First-principles data

When Al3InN4 [P-43m] is calculated with DFT-PBEsol, the aggregate shear-wave velocity VS is 4.610 km/s and the Debye characteristic temperature from elastic data is 675.6 K.
When MoGe2 [Pnma] is calculated with optB86b-vdW, the density of electronic states g(E) within roughly 0.4 eV on either side of the Fermi level is 0.144 states/eV per atom.
Experimentally, the (110) surface of Ni (Fm-3m) has a work function of 5.04 eV (fcc, single crystal, (110) face, photoemission). We ran RPBE on the (110) surface of fcc nickel (film thickness 18.4 Å) and found that its workfunction is 3.81 eV.
We ran MACE-MPA-0 (machine-learned potential) on the (010) surface of W2Mo [Cmmm] (14.3 Å film) and found that its γ_surf is 3.68 J/m².
We ran MACE-MPA-0 (machine-learned potential) on GeSi3C3Sn [R3m] and found that its average volume per atom is 14.2 Å3/atom.
We ran DFT (LDA) on Ge1 Sb2 Se1 Te3 [R3m] (remark: doubtful: it includes the strain energy of another functional's geometry) and found that its formation energy from the elements is -0.11 eV/atom.
We ran PBEsol+D3(BJ) on the (100) surface of Ba1 Cu1 F1 Sb1 [P4/nmm] (film thickness 4.5 Å) (remark: doubtful: it includes the strain energy of another functional's geometry) and found that its γ_surf is 0.85 J/m².
When the (10-10) surface of C2 N1 Nb1 Zr2 [P-3m1] (film thickness 5.6 Å) is calculated with DFT-PBEsol, the workfunction is 3.80 eV.
We ran SevenNet-0 (machine-learned potential) on the (001) surface of marcasite iron ditelluride [Pnnm] (film thickness 7.7 Å) and found that its γ_surf is 0.86 J/m².
We ran DFT (LDA) on the (11-20) surface of GeSi3 [P3m1] (3.8 Å film, hydrogen-capped) and found that its ionization potential (IP) is 5.72 eV.
We ran DFT (LDA) on the (11-20) surface of C2 Mo3 N2 Ti1 [P-3m1] (film thickness 4.3 Å) and found that its γ_surf is 3.52 J/m².
We ran PET-OMat-S (machine-learned potential) on the (10-10) surface of Br1 I2 K3 [P-3m1] (film thickness 12.9 Å) and found that its γ_surf is 0.24 J/m².
We ran optB88-vdW on a free-standing 2D crystal of Mo1 Se4 Ta1 (remark: doubtful) and found that its density of electronic states g(E) within roughly 0.4 eV on either side of the Fermi level is 0.513 states/eV per atom.
We ran DFT-PBE on a neutral S-on-Se antisite in Cd3SSeTe [Imm2] (30-atom cell, from the pure elements) and found that its E_form is 0.03 eV.
We ran DFT-PBEsol on In2 N5 Sc3 [I4/mmm] and found that its Debye characteristic temperature from elastic data is 660.8 K.
We ran DFT-r2SCAN on the (110) surface of ScAu2In [Fm-3m] (7.1 Å film) and found that its mean nearest-neighbour (NN) spacing is 2.887 angstrom, its height difference between the highest and lowest nuclei in the film is 5.205 angstrom and its shortest interatomic distance is 2.851 angstrom.
When NbWSi4 [P-1] is calculated with DFT-r2SCAN, the unit cell dimension a is 3.240 angstrom, the cell length b is 4.602 angstrom, the lattice constant c is 6.493 angstrom, the ρ is 7.693 g/cc, the mean nearest-neighbour (NN) spacing is 2.635 angstrom and the average distance from Nb to its 10 nearest neighbors is 2.666 angstrom.
Experimentally, AlSb (F-43m) has a volume of 28.86 Å³/atom (diffraction). We ran PBE+D3(BJ)-ATM on AlSb [I-4m2] and found that its average volume per atom is 29.1 Å3/atom.
When Al1 Ga5 N6 [Cm] is calculated with HSE06@PBE, the calculated bandgap energy is 3.56 eV.
When Mo2 Nb1 S8 W1 [P1] is calculated with PBE+D3(BJ), the unit cell dimension a is 3.193 angstrom, the cell length b is 5.533 angstrom and the lattice constant c is 12.36 angstrom.
When Br1 I1 Na2 O6 [P21] is calculated with MACE-MPA-0 (machine-learned potential), the GH is 14.09 GPa, the modulus of elasticity (Hill average) is 34.71 GPa, the highest zone-center phonon frequency of the computed cell is 763.3 cm⁻¹, the ΔH_mix relative to NaO3Br (P213) and NaO3I (P213) is 2.969 meV/atom, the Poisson's ratio from the Hill-averaged bulk and shear moduli is 0.232 and the longitudinal sound speed in the polycrystalline material is 3.377 km/s.
We ran DFT-PBE on the (001) surface of SnGe [Pmma] (18.8 Å film, hydrogen-capped) and found that its workfunction is 4.54 eV.
We ran PBE+D3 on the (010) surface of Cd2Zn2Se3Te [Cm] (10.5 Å film) and found that its calculated minimum direct energy gap is 1.480 eV.
When a free-standing 2D crystal of Mo1 S2 Te2 W1 [Pm] (thickness 1 layer) is calculated with optB88-vdW, the calculated bandgap energy is 0.00 eV.